Computed values

compound  space group  functional  result  experiment
ScZrNiIr  F-43m  r2SCAN  minimum scandium–iridium bond distance d_min 2.79 angstrom; minimum scandium–nickel bond distance d_min 2.79 angstrom; minimum zirconium–nickel bond distance d_min 2.79 angstrom  -
C8H4Cl2S8  C2/m  r²SCAN+rVV10  average volume per atom 15 Å³ per atom  volume = 16.97 Å³/atom (293 K, diffraction)
Nb2(PO4)3  C2/c  r2SCAN  spin polarization of the current 100 %  -
Sn4OF6  P212121  r²SCAN shifted to the HSE06 gap  n∞ 1.85; electronic contribution to the dielectric constant 3.44; n(589 nm) 1.92; long-wavelength birefringence 0.021; birefringence at a wavelength of 589 nm 0.030; Abbe coefficient 18  -
AlCrSbO6  P42nm  r²SCAN+U  electron effective mass m* 6.00 m_e  -
SnW2O8  P2/c  r2SCAN  average volume per atom 12 Å³ per atom  -
MgHf2Nb3N6  C2/m  r2SCAN  free-carrier plasma energy without interband screening 4.65 eV; minimum unscreened plasma energy over polarizations 2.78 eV; energy of the lowest-lying plasmon 17.55 eV; quasi-static Q_LSPR (−ε1/ε2) at 633 nm 0.31; solar absorptance of an opaque sample 39 %; VLT (10 nm film) 39 %  -
CsMn2PuCl8  R-3  r²SCAN+U+rVV10  convex hull distance ΔE_hull 94 meV atom⁻¹; volumetric mass density 3.72 g cm⁻³; formation energy with SOC -1.940 eV/atom  -